akimotoite (magnesium metasilicate) by revPBE -> elastic constant C33 320 GPa, elastic constant C44 85.3 GPa, elastic constant C66 134 GPa [expt.: C33 382 GPa (ilmenite structure, 298 K), C44 104 GPa (single crystal, Brillouin spectroscopy at room conditions), C66 152 GPa (ilmenite, single crystal)]
α-Sm [R-3m] by HSEsol (remark: 4f moments left out) -> spin moment per Sm atom 0.14 μ_B [expt.: ordered moment 0.1 μB (rhombohedral, for Sm)]
Ce₇Ni₃ [P6₃mc, no. 186] by r²SCAN+D4 -> atomic volume 24 Å³ per atom
rock-salt KBr [Fm-3m] by B3LYP -> E_form -2.0 eV atom⁻¹ [expt.: formation enthalpy -94.12 kcal/mol, or -2.041 eV/atom (NaCl type, 298 K)]
alpha-tin monosulfide by HSEsol -> lattice constant a 11.064 Å, b lattice parameter 3.941 Å, c-axis lattice parameter 4.356 Å [expt.: a = 11.201, b = 3.988, c = 4.332 Å (powder XRD, on the paper's own axes)]
delta-yttrium sulfide by r²SCAN+D3 -> E_form -2.4 eV atom⁻¹ [expt.: formation enthalpy -1180 kJ/mol, or -2.446 eV/atom (298 K)]
Ni2HfGa [Fm-3m] by LAK -> E_form -0.5 eV atom⁻¹
3R-LaCuO₂ by DFT (PBE) -> E_form -2.3 eV atom⁻¹
C15 TaV₂ [Fd3̄m, no. 227] by DFT (PBE) -> atomic volume 15 Å³ per atom [expt.: volume 15.29 Å³/atom (diffraction)]
magnesium niobate [Pbcn, no. 60] by HSEsol -> calculated bandgap 5.3 eV [expt.: optical gap 4.2 eV (single crystal, 15 K, optical absorption edge)]
Sr₂ZnSn₂OS₆ [P4̄2₁m, no. 113] by MS2 -> lattice constant a 9.698 Å, c-axis lattice parameter 6.373 Å [expt.: a = 9.664, c = 6.33 Å (tetragonal)]
half-Heusler hafnium nickel tin by DFT (PBEsol) -> orientation-averaged shear modulus G 84.4 GPa, effective isotropic Young modulus Y 211 GPa, aggregate Poisson's ratio 0.249, elastic constant C11 264 GPa, elastic constant C12 78.1 GPa, elastic constant C13 78.1 GPa [expt.: shear modulus 65.9 GPa (half-Heusler, isotropic polycrystal, printed as c44, RUS), Young's modulus 161.1 GPa (half-Heusler, polycrystal, hot-pressed, RUS), Poisson's ratio 0.223 (half-Heusler, polycrystal, RUS)]
Ga₂SnGeS₆ [Fdd2, no. 43] by rev-vdW-DF2 -> lattice constant a 7.230 Å, b lattice parameter 45.236 Å, c-axis lattice parameter 11.658 Å [expt.: a = 7.229, b = 45.366, c = 11.607 Å (298 K, diffraction, on the paper's own axes)]
rock-salt MgS [Fm-3m] by DFT (PBEsol) -> calculated smallest direct band-gap energy Eg,dir 3.67 eV
Th₇Rh₃ [P6₃mc, no. 186] by optB86b-vdW -> magnetic moment per atom 0.0 Bohr magnetons per atom
Heusler Rh2MnGe [Fm-3m] by DFT (PBE) -> E_form -0.4 eV atom⁻¹